Simulation summary

r²SCANh predicts that zinc arsenide (Zn₃As₂) (Pnn2) has a calculated minimum direct band gap of 0.56 eV, a volumetric mass density of 5.92 g/cm3 and a decomposition energy (negative if stable) of 36 meV/atom. In experiments on Zn3As2 (I41/acd), the band gap is 1.0 eV. In experiments on Zn3As2 (phase not stated), the density is 5.578 g/cm³ (300 K, pycnometry).
DFT-HSE06 predicts that Ag₂AuSn₅P₆ (I4̄2m) has a calculated minimum direct band gap of 0.98 eV.
DFT-HSE06 predicts that CuNi₃O₇ (P1̄) has a calculated minimum direct band gap of 0.21 eV.
DFT-HSE06 gives lead metatantalate (PbTa₂O₆) (Pnma) a calculated minimum direct band gap of 3.97 eV.
DFT-HSE06 gives Ba₄Lu₄HfO₁₂ (P3̄) a calculated minimum direct band gap of 5.45 eV.
DFT-HSE06 predicts that Li₂Nb₄O₁₁ (Cc) has a calculated minimum direct band gap of 4.70 eV, a calculated energy gap including spin-orbit interaction of 4.47 eV, a volumetric mass density of 4.53 g/cm3 and a decomposition energy (negative if stable) of 35 meV/atom.
r²SCAN+U predicts that Ba2CuO3 (Cmcm) has a calculated minimum direct band gap of 1.60 eV and a calculated energy gap including spin-orbit interaction of 1.59 eV.
DFT-HSE06 predicts that nitrosyl fluoride (NOF) (Pnma) has a calculated minimum direct band gap of 4.67 eV.
r²SCAN+U predicts that LiCr(TeO₃)₂ (P3) has a calculated minimum direct band gap of 3.15 eV and a calculated energy gap including spin-orbit interaction of 3.01 eV.
DFT-HSE06 predicts that schafarzikite-type zinc antimonite has a calculated minimum direct band gap of 3.75 eV, a calculated energy gap including spin-orbit interaction of 3.69 eV, a volumetric mass density of 5.60 g/cm3 and a decomposition energy (negative if stable) of 6 meV/atom.
DFT-HSE06 gives BiMnSbO₆ (P312) a calculated minimum direct band gap of 3.03 eV.
DFT-HSE06 gives potassium chromium trifluoride (KCrF₃) (Pnma) a calculated minimum direct band gap of 3.69 eV.
r²SCAN+U gives CuPd₃O₄ (Pmna) a calculated minimum direct band gap of 0.30 eV.
DFT-HSE06 predicts that ruthenium tetroxide (RuO₄) (C2/c) has a calculated minimum direct band gap of 3.57 eV.
PBE0 gives NaScTi₂O₆ (P312) a calculated minimum direct band gap of 5.59 eV and a volumetric mass density of 3.10 g/cm3.
r²SCAN+U predicts that double perovskite lanthanum cobalt manganite (P2₁/c) has a calculated minimum direct band gap of 2.09 eV and a calculated energy gap including spin-orbit interaction of 1.57 eV.
r²SCAN+U gives TaV₃O₆ (R3) a calculated minimum direct band gap of 0.55 eV.
DFT-HSE06 predicts that CdIn2SnP4 (P-42m) has a calculated minimum direct band gap of 1.02 eV.
r²SCANh predicts that CdZn₂TeI₂Br₂ (I4̄m2) has a calculated minimum direct band gap of 2.64 eV, a volumetric mass density of 4.65 g/cm3 and a decomposition energy (negative if stable) of 28 meV/atom.
DFT-HSE06 predicts that Sr2HfGeO6 (I4/m) has a calculated minimum direct band gap of 6.45 eV.
HSE06+D3 predicts that BeSiS₃ (Cmc2₁) has a calculated minimum direct band gap of 2.57 eV.
r²SCAN+U predicts that CrHfSbO6 (P42nm) has a calculated minimum direct band gap of 3.02 eV and a calculated energy gap including spin-orbit interaction of 3.02 eV.
DFT-HSE06 predicts that AlP (Iba2) has a calculated minimum direct band gap of 2.73 eV. Experimentally, AlP (F-43m) has a smallest direct gap of 3.62 eV (experimental value from Madelung's handbook).
DFT-HSE06 predicts that Al₂VS₄ (R3̄m) has a calculated minimum direct band gap of 1.90 eV.
r²SCANh gives Hf2(CN2)F6 (I222) a calculated minimum direct band gap of 4.78 eV, a calculated energy gap including spin-orbit interaction of 4.51 eV, a volumetric mass density of 6.85 g/cm3 and a decomposition energy (negative if stable) of 65 meV/atom.
r²SCANh gives Bi2Sn2O7 (P212121) a calculated minimum direct band gap of 3.79 eV, a calculated energy gap including spin-orbit interaction of 3.38 eV, a volumetric mass density of 8.30 g/cm3 and a decomposition energy (negative if stable) of -23 meV/atom. Measurements on Bi2Sn2O7 (phase not stated) find an optical gap of 2.79 eV (powder, direct-transition Tauc plot, UV-vis diffuse reflectance).
DFT-HSE06 predicts that BeCoSbS₂ (Pca2₁) has a calculated minimum direct band gap of 1.67 eV.
DFT-HSE06 predicts that Li3Sm3Te2O12 (Ia-3d) (remark: 4f levels left out) has a calculated minimum direct band gap of 5.46 eV and a calculated energy gap including spin-orbit interaction of 5.46 eV.
DFT-r2SCAN predicts that barium oxide (BaO) (F4̄3m) has a calculated minimum direct band gap of 3.87 eV. Experimentally, BaO (NaCl type, Fm-3m) has a smallest direct gap of 3.98 eV (single crystal, 2 K, direct gap at X point).
DFT-HSE06 predicts that TiO(SeO₃) (C2/c) has a calculated minimum direct band gap of 3.82 eV.
DFT-HSE06 predicts that ZrSnSe₃ (R3̄) has a calculated minimum direct band gap of 1.14 eV. Measurements on ZrSnSe3 (orthorhombic needle-like phase, Pnma) find a band gap of 1.0 eV (single crystal, 300 K, spectroscopic ellipsometry).
DFT-HSE06 gives LaBi2Te4I (P63mc) a calculated minimum direct band gap of 1.37 eV.